Computed values

Calculations on MgAg$_2$Au (I4/mmm) with r2SCAN yield a K$_0$ of 101 GPa.

With r2SCAN, we obtain for a (010) slab of Y$_3$GaO (Cmcm) an electron work function of 3.2 eV.

With r2SCAN, we obtain for an interstitial F atom in LaPd$_2$Al$_{10}$ (Fmmm) a binding energy of a single interstitial F atom of 3.33 eV, a ΔV$_{rel}$(F_i) of 9.8 Å³ and a change in the cell's net magnetic moment due to a single fluorine interstitial of 0.00 μB.

With r2SCAN+rVV10, we obtain for a (10-14) slab of BaCu$_2$Ga (R-3m) a surface energy σ of 0.9 J m-2.

With r2SCAN, against HSE06's band edges, we obtain for a substitutional Rh impurity at the Ta site in Li$_5$TaO$_5$ (C2/m) a donor depth below E$_c$ of 4.16 eV, an acceptor level above the VBM of 2.09 eV, a distance of the deepest charge transition level from the closer band edge of 2.13 eV, a defect luminescence band maximum of 2.23 eV and a classical capture barrier height in the configuration coordinate diagram of 1.22 eV.

Calculations on Mg$_8$NiSc$_{15}$O$_{32}$ (C2/m) with PBE0 (remark: the magnetic order is undecided) yield a magnetic moment per atom of 0.0 Bohr magnetons per atom.

Calculations on Dy$_2$O$_2$S (P-3m1) with r2SCAN+rVV10 yield a cell volume per atom of 16 Å^3/atom.

With r2SCAN, we obtain for Sr$_3$LaV$_3$O$_{10}$ (P4/mmm) (remark: the magnetic order is undecided) a magnetic moment per atom of 0.0 Bohr magnetons per atom.

Calculations on a substitutional Li impurity at the Zn site in MgZnSi$_2$As$_4$ (I-4) with a hydrogen-like model (on r2SCAN's band mass) (remark: a hydrogen-like estimate) yield an acceptor level above the VBM of 0.03 eV and a distance of the deepest charge transition level from the closer band edge of 0.03 eV.

Experiment gives ZnSb2O4 (P42/mbc) a highest zone-centre phonon of 676 cm⁻¹ (micro-Raman). With r2SCAN, we obtain for schafarzikite-type ZnSb$_2$O$_4$ (remark: without LO-TO splitting) a highest optical phonon frequency at Γ of 740 cm-1.

Calculations on ZrZnGa$_2$ (P4/mmm) with r2SCAN yield a cell volume per atom of 17 Å^3/atom.

With r2SCAN, we obtain for monoclinic Sr$_2$CaWO$_6$ (element: O, face: (1 0 -1)) a surface V_O formation energy of 4.49 eV.

Calculations on FePd$_6$Au (P4/mmm) with r2SCAN yield a lowest energy change on exchanging the positions of two dissimilar atoms of 0.04 eV.

Calculations on Nd$_4$Ti$_3$SnO$_{14}$ (R-3m) with r2SCAN (remark: 4f moments left out) yield a magnetic moment per atom of 0.0 Bohr magnetons per atom.

With r2SCAN, we obtain for HfTi2Mn (Immm) a cell volume per atom of 16 Å^3/atom.

Calculations on a (100) slab of Sr$_2$NiMoO$_6$ (I4/m) with r2SCAN yield a surface energy σ of 1.1 J m-2.